Compound	Space group	Case	Functional	Result	measured
FeCuAsI	P4/nmm	-	r2SCAN+rVV10	mean atomic volume 20.8 A^3/atom	-
SrZnNiO$_3$	Pmc2$_1$	-	r2SCAN+U	heat of formation -1.95 eV per atom	-
FeF3	Pmma	-	hybrid DFT (HSE06)	maximum local magnetic moment 4.13 μ_B; magnetic polarization J 0.00 T; FM stabilisation energy against the most favourable competing order -120 meV per magnetic atom	FeF3 (R-3c): saturation magnetisation = 0.004 T (300 K); FeF3 (pyrochlore, Fd-3m): ordered moment = 3.32 μB (for Fe, neutron diffraction)
MgAl$_2$Se$_4$	P$\bar{3}$m1	-	DFT (r2SCAN)	weight loss as selenium in the first decomposition step 60.1 %	-
V2GeN	P63/mmc	-	DFT (r2SCAN)	bulk modulus B$_0$ 160 GPa	-
MgInN	I$\bar{4}$m2	-	DFT (r2SCAN)	ρ 4.93 g cm⁻³; decomposition energy (negative if stable) 178 meV/atom; energy of cohesion 3.32 eV per atom; N(E$_F$) 0.18 per eV per atom	-
Ti$_2$Co$_3$Si	P6$_3$/mmc	-	DFT (r2SCAN)	ρ 6.90 g cm⁻³; energy of cohesion 5.20 eV per atom; N(E$_F$) 0.893 per eV per atom	-
CoAlO$_3$	R3c	-	r2SCAN+U	calculated minimum direct band gap 2.53 eV	-
Ta5Ni4Se2	I4/mmm	-	r2SCAN+rVV10	ρ 12.31 g cm⁻³; decomposition energy (negative if stable) 123 meV/atom; energy of cohesion 6.42 eV per atom; N(E$_F$) 0.76 per eV per atom	-
CaAs$_2$	P2$_1$/m	-	DFT (r2SCAN)	heat of formation -0.86 eV per atom	-
Li6MnV2O6	P-3m1	-	r2SCAN+U	net magnetization 0.00 μB/atom	-
In$_2$MoO$_3$	P3	-	DFT (r2SCAN)	ρ 6.21 g cm⁻³; decomposition energy (negative if stable) 93 meV/atom; energy of cohesion 4.64 eV per atom; N(E$_F$) 0.22 per eV per atom	-
Zn2AsN3	Cmc21	-	DFT (r2SCAN)	bulk modulus B$_0$ 170 GPa	-
NbO(SeO$_3$)F	C2/c	-	r2SCAN+rVV10	mean atomic volume 13.5 A^3/atom	-
SrLa$_2$Fe$_2$O$_7$	I4mm	-	r2SCAN+U	heat of formation -2.86 eV per atom	-
Cs$_2$CoO$_3$	Cmce	-	hybrid DFT (HSE06)	calculated minimum direct band gap 3.09 eV	-
NiCu$_4$P$_2$	R$\bar{3}$m	-	r2SCAN+rVV10	mean atomic volume 12.4 A^3/atom	-
In20As9N11	P21	no spin	r2SCAN+rVV10	mean atomic volume 21.2 A^3/atom	-
WNi3P4	Pmmn	no spin	r2SCAN+rVV10	mean atomic volume 13.0 A^3/atom	-
MoSi$_2$N$_4$	R3m	-	r2SCAN+rVV10	shear modulus G 86 GPa; modulus of elasticity 213 GPa	-
Y2RuO6	Pbca	-	DFT (r2SCAN)	ρ 5.43 g cm⁻³; decomposition energy (negative if stable) 27 meV/atom; energy of cohesion 6.11 eV per atom	-
AuSnBO$_4$	P1	-	r2SCAN+rVV10	ρ 7.75 g cm⁻³; decomposition energy (negative if stable) 88 meV/atom; energy of cohesion 5.26 eV per atom; N(E$_F$) 0.06 per eV per atom	-
LiBaNbTe$_4$	I$\bar{4}$	-	DD-r2SCANH with spin-orbit coupling	calculated band gap 1.12 eV	-
MgSnSe	P$\bar{3}$m1	-	r2SCAN+rVV10	net magnetization 0.00 μB/atom	-
Fe$_3$MoO$_6$	Ia$\bar{3}$	-	r2SCAN+U	energy gain of noncollinear order over the lowest collinear state 2.9 meV per magnetic atom; stabilisation energy of non-collinear magnetic order at fixed crystal structure 5.3 meV per magnetic atom; stabilisation energy of non-coplanar magnetic order with respect to the lowest-energy planar or collinear order 1.7 meV per magnetic atom; E(trial's own order) − E(lowest order found, collinear or not) 2.9 meV per magnetic atom; angle between the nearest non-collinear spins 142 deg; net moment per magnetic atom from an unconstrained noncollinear calculation 0.00 μ_B	-
CoMnN$_2$	I$\bar{4}$2d	-	DFT (r2SCAN)	ρ 5.74 g cm⁻³; decomposition energy (negative if stable) 52 meV/atom; energy of cohesion 4.63 eV per atom; N(E$_F$) 0.27 per eV per atom	-
Ba$_5$Ti$_4$Ge(BO$_3$)$_{10}$	R$\bar{3}$c	-	r2SCAN+rVV10	bulk modulus B$_0$ 111 GPa	-
CaNi$_4$Si$_4$	I4/m	-	DFT (r2SCAN)	bulk modulus B$_0$ 138 GPa	-
Pt$_2$Se	Cmcm	-	r2SCAN+rVV10	calculated band gap 0.00 eV	-
calcium dicarbide(010) slab	C2/m	-	DFT (r2SCAN)	γ$_{surf}$ 0.61 J m⁻²	-
α-Bi2O3	P21/c	-	r2SCAN+rVV10	mean atomic volume 16.3 A^3/atom	volume = 16.47 Å³/atom (diffraction)
Ge$_2$S$_3$F$_2$	Pnma	-	r2SCAN+rVV10	heat of formation -1.16 eV per atom	-